Computed values

* cubic Au2As (No. 225): HSE12 (remark: without LO-TO splitting) highest-frequency Γ mode without LO–TO splitting 106 cm⁻¹
* wurtzite boron monophosphide, uniaxially strained by -3.6% along [0001], zero transverse strain: r2SCAN meta-GGA (remark: without LO-TO splitting) highest-frequency Γ mode without LO–TO splitting 864 cm⁻¹; vs experiment: unstrained BP (zinc blende, F-43m): highest zone-centre phonon 794 cm⁻¹ (300 K, Raman scattering)